mBJ gives tetragonal PbCaTi₂O₆ [P4/mmm, no. 123] a hole eff. mass (directional harmonic avg.) of 0.572 m_0.
DFT-PBEsol predicts that ZrAs [Fm-3m] (+1% biaxial strain in the (001) plane) has a cell volume per atom of 20.1 A^3/atom. In experiments on unstrained ZrAs (P63/mmc), the volume is 20.16 Å³/atom (diffraction).
MACE-MPA-0 (machine-learned potential) predicts that cubic ZrOTe [F4̄3m, no. 216] has an E_f of -0.84 eV/atom.
DFT (LDA) gives tetragonal bismuthyl iodide a Hill shear modulus of 22.49 GPa, an E_VRH of 56.28 GPa, an elastic stiffness constant C11 of 110.9 GPa, an elastic stiffness constant C12 of 46.25 GPa and an elastic stiffness constant C13 of 18.80 GPa.
HSE06@PBE gives cubic zirconium orthosilicate [F4̄3m, no. 216] a calculated energy band gap of 6.45 eV. As measured, ZrSiO4 (body-centred tetragonal, I41/amd) has a band gap of 6.5 eV (approximate experimental value).
GLLB-SC gives GeSnO4 [Pmn21] a calculated E_g^dir of 2.919 eV.
PET-OMat-S (machine-learned potential) predicts that rhombohedral barium manganite [R3m, no. 160] (biaxially strained by +3% in the (0001) plane) has a strain energy of 16.49 meV per atom and a half-trace of the in-plane stress tensor (compression negative) of 6.055 GPa.
DFT (LDA) predicts that rhombohedral InSbSTe₂ [R3m, no. 160] has a wavenumber of the lowest-lying optical phonon at the Brillouin zone centre (negative if imaginary) of 53.40 cm^-1.
DFT-PBE gives orthorhombic TaNb₃P₄ [Pmm2, no. 25] a lattice parameter along the a axis of 3.338 angstrom, a length of lattice vector b of 3.345 angstrom, a lattice parameter c of 11.43 angstrom, a ρ_calc of 7.591 g/cm^3 and an avg. NN distance r_NN of 2.539 angstrom.
DFT-PBEsol predicts that CdZn [P-6m2] has a lattice parameter along the a axis of 2.919 angstrom, a lattice parameter c of 4.791 angstrom, a ρ_calc of 8.350 g/cm^3 and an avg. NN distance r_NN of 2.919 angstrom.
GLLB-SC gives ScGaN2 [P-4m2] (+1.5% uniaxial strain along [100]) a hole eff. mass (directional harmonic avg.) of 1.590 m_0.
DFT-PBE predicts that rhombohedral Zr₂MoRh₃ [R3̄m, no. 166] (biaxially strained by +3% in the (0001) plane) has a cell volume per atom of 17.7 A^3/atom.
DFT (LDA) gives hcp cadmium metal a N(E) within ~0.2 eV of E_F of 0.246 states/eV per atom and a mean Fermi speed of 13.16 10⁵ m/s.
DFT-PBE gives cubic BaCaSn₂O₆ [Fm3̄m, no. 225] a ρ_calc of 6.073 g/cm^3, an avg. NN distance r_NN of 2.230 angstrom, a lattice parameter along the a axis of 8.236 angstrom and an average Sn-site bond length (6 nearest neighbors) of 2.059 angstrom.
rev-vdW-DF2 gives orthorhombic copper gallium oxide [Cmc2₁, no. 36] (biaxially strained by +1.5% in the (010) plane) a strain energy of 1.259 meV per atom and a half-trace of the in-plane stress tensor (compression negative) of 1.310 GPa.
r2SCAN+rVV10 predicts that Ge4Se3Te [Pm] has an electron effective mass m* of 0.27 m_0.
r2SCAN+D4 gives monoclinic CuInI₄ [P2/m, no. 10] an E_f of -0.64 eV/atom.
PET-OMAD-S+D3(BJ) (machine-learned potential) predicts that Mg4SSe2Te [Pmm2] has a cell volume per atom of 25.9 A^3/atom.
vdW-DF-C09 gives trigonal Sn₃SSe₂ [P3̄m1, no. 164] a cell volume per atom of 26.4 A^3/atom.
PBE+SOC gives rock-salt ScN [Fm-3m] a bulk modulus B_0 of 200 GPa. Experiment gives it a bulk modulus of 221 GPa (powder, synchrotron XRD in a diamond anvil cell to 53.9 GPa).
DFT-PBE predicts that ZrHfCN [R3m] has a N(E) within ~0.2 eV of E_F of 0.235 states/eV per atom and a mean Fermi speed of 8.610 10⁵ m/s.
DFT-PBEsol predicts that orthorhombic RhPtO₄ [Cmmm, no. 65] ([010] axis strained uniaxially by +0.75%) has a lattice parameter along the a axis of 6.338 angstrom, a length of lattice vector b of 6.424 angstrom, a lattice parameter c of 3.120 angstrom, a ρ_calc of 9.462 g/cm^3, an avg. NN distance r_NN of 1.965 angstrom and a min. Rh–1NN distance of 1.968 angstrom.
DFT (LDA) gives RuCoNi2Al4 [R-3m] (+1.6% biaxial strain in the (0001) plane, other dimensions held) a N(E) within ~0.2 eV of E_F of 0.695 states/eV per atom and a highest spin magnetic moment among all atomic sites of 0.003 Bohr magnetons.
DFT-r2SCAN predicts that D019 MoIr₃ has a cell volume per atom of 14.4 A^3/atom. In experiments on MoIr3 (P63/mmc), the volume is 14.29 Å³/atom (diffraction).
DFT-PBE predicts that SiO2 [P6222] (+1% biaxial strain in the (10-10) plane) has a strain energy of 1.711 meV per atom and a half-trace of the in-plane stress tensor (compression negative) of 2.091 GPa.
EAM (force field) predicts that B2 CoAl [Pm-3m] has a cell volume per atom of 13.1 A^3/atom.
DFT-PBE gives a free-standing 2D crystal of MoSTe a lattice parameter along the a axis of 3.365 angstrom, an avg. NN distance r_NN of 2.532 angstrom, a distance between the outermost atomic planes of 3.377 angstrom, a min. Mo–1NN distance of 2.438 angstrom and a longest center-to-vertex distance in the Mo coordination polyhedron of 2.721 angstrom.
PW91 predicts that cubic SrRuO3 [Pm-3m] (at 12 GPa) (remark: not the ground state) has a magnetic moment of 0.30 Bohr magnetons per atom. When SrRuO3 (orthorhombic) at ambient pressure is measured, the saturation moment per atom is 0.28 μB (low temperature).
MACE-MPA-0 (machine-learned potential) gives trigonal LaLuY₂O₆ [P3m1, no. 156] (biaxially strained by -0.75% in the (0001) plane) a cell volume per atom of 14.1 A^3/atom.
DFT-PBE gives Cd2SeTe [R3m] (-2% biaxial strain in the (0001) plane) a strain along the (0001) plane normal of 1.605 %.
DFT-PBEsol gives monoclinic LaYSc₂O₆ [Cm, no. 8] ([100] axis strained uniaxially by +1.5%) an electron effective mass m* of 1.43 m_0.
DFT-PBE gives hexagonal tungsten triselenide [P6/mmm, no. 191] (remark: doubtful: it includes the strain energy of another functional's geometry) an E_f of 0.17 eV/atom.